First-principles data

PBEsol, Reuss's bound at 300 K run on Ti2AlB2 (Cmmm, no. 65) finished: Reuss bulk modulus at 300 K by PBEsol = 168 GPa
PBEsol, Reuss's bound at 300 K run on Ti2AlN (P63/mmc) finished: Reuss bulk modulus at 300 K by PBEsol = 159 GPa; vs expt.: bulk modulus 169 GPa (powder, synchrotron X-ray diffraction in a diamond anvil cell to about 50 GPa)
PBEsol, Reuss's bound at 300 K run on CrB-type zirconium monosilicide finished: Reuss bulk modulus at 300 K by PBEsol = 147 GPa
PBEsol, Reuss's bound at 300 K run on TbB2C2 (P4/mbm, no. 127) finished: Reuss bulk modulus at 300 K by PBEsol = 159 GPa